Simulation summary

r2SCANh gives In substituting for Ge (site 2 of 2) in Ge3SiO8 in Cmmm (1 in 6) a calculated largest energy gap near the Fermi level of 3.257 eV and a calculated E<sub>LUMO</sub> − E<sub>HOMO</sub> of 0.000 eV.

DFT-PBEsol predicts that LiGaC in F-43m has a crystal density of 4.907 g cm⁻³.

HSE06@PBE predicts that a (110)-oriented surface of magnesium telluride (MgTe) in F-43m (film 4.6 angstroms in thickness) has a calculated band-gap energy of 3.63 eV. Experimentally, bulk MgTe (F-43m) has a band gap of 3.6 eV.

PET-MAD-S 1.6+D3(BJ) (machine-learned potential) predicts that AlNbAs<sub>2</sub>Br<sub>2</sub> in Pm has a cell volume per atom of 24.6 Å3/atom.

PBE+D4 predicts that the (100) Ga<sub>2</sub>AlSb<sub>3</sub> surface in I-4m2 (film 4.4 angstroms in thickness) has a calculated band-gap energy of 1.06 eV.

PET-OMAD-S (machine-learned potential) gives Cs4Tl3InI8 in P-3m1 a VRH shear modulus G of 4.22 GPa, an E<sub>VRH</sub> of 11.35 GPa, a C11 of 14.11 GPa, a C12 of 10.14 GPa, a C13 of 11.06 GPa and a C33 of 19.71 GPa.

DFT-PBEsol gives a (110)-oriented surface of tantalum tetratelluride (TaTe<sub>4</sub>) in P4/mcc (film 9.2 angstroms in thickness) a specific surface energy of 0.23 J m⁻².

RPBE predicts that Ga substituting for Sn in SnSiGe2 in R3m (1 in 7) has a density of states within about 0.4 eV of the Fermi energy of 0.115 states/eV per atom.